First-principles data

Compound  Space group  Case  expt.  Functional  Volume per atom [Å³ per atom]
hafnium zirconium titanium silicide HfZrTi2Si4  Pmmm, orthorhombic  at 10 GPa  -  DFT-r2SCAN  15.0
HfCrN2  P-6m2  -  -  DFT-PBEsol  9.8
sodium lithium nickel oxide Na2LiNi3O6  P-1, triclinic  -1.5% (010) biaxial strain  -  DFT-PBEsol  9.2
nickel tin oxide Ni3SnO6  R3, rhombohedral  -  -  PBE+U  10.5
titanium molybdenum nitride TiMoN2  P-6m2, hexagonal  -  -  WC  11.3
cadmium oxide CdO  F-43m, cubic  -  CdO (Fm-3m): volume 12.94 Å³/atom (diffraction)  AM05  16.4
manganese cobalt tin antimonide Mn2Co4SnSb  R-3m, rhombohedral  -  -  rVV10  13.7
silver aluminum sulfide AgAlS2  R3m, rhombohedral  -  AgAlS2 (P3m1): volume 18.14 Å³/atom (diffraction)  PET-MAD-S 1.6 (machine-learned potential)  18.4
quartz (SiO2)  P3221, trigonal  +1.2% (10-10) biaxial strain  unstrained SiO2 (P3121): volume 12.58 Å³/atom (diffraction)  non-SCC DFTB (tight binding)  12.6
lead ruthenium tin oxide Pb2RuSnO6  P4/mmm, tetragonal  -  -  DFT-PBE  13.4
Mg2Zn2STe3  Cm, monoclinic  -  -  DFT-PBEsol  27.8
lithium iron platinum silicide Li8Fe3Pt3Si2  R32, rhombohedral  -  -  DFT-PBE  13.9
AlInGa2O6  P-3m1  -1.5% biaxial strain in the (10-10) plane  -  DFT-PBE  10.9
TiHfCN  Cm  -  -  DFT-r2SCAN  11.0
gallium scandium nitride GaScN2  P3m1, trigonal  -  -  DFT-PBE  13.2
Li6SiWS8  P-42m, tetragonal  -  -  DFT-r2SCAN  26.6
Au2CuSn3 intermetallic  R-3c, rhombohedral  at 4.5 GPa  -  DFT-PBEsol  20.3
Ag2Cd intermetallic  Immm, orthorhombic  +2.4% (001) biaxial strain  -  DFT-PBE  19.4
TiNbWN3  Imm2  -  -  PET-OMat-S (machine-learned potential)  10.3
BaSrZn2O2S2  Amm2, orthorhombic  -1.5% (001) biaxial strain  -  PET-OMat-S+D3(BJ) (machine-learned potential)  18.1
ZnSiN2  P3m1  -0.5% uniaxial strain along [0001]  -  DFT-PBEsol  10.4
wurtzite InSb  -  -0.75% uniaxial deformation along [1-100]  unstrained InSb (F-43m): volume 33.98 Å³/atom (diffraction)  DFT-r2SCAN  35.1
gallium aluminum nitride Ga5AlN6  R3, rhombohedral  +1.6% uniaxial deformation along [0001]  -  MACE-MPA-0 (machine-learned potential)  11.7
Ag3VO4  I-42m  -  Ag3VO4 (C2/c): volume 14.55 Å³/atom (153 K, diffraction)  r2SCAN+SOC  15.2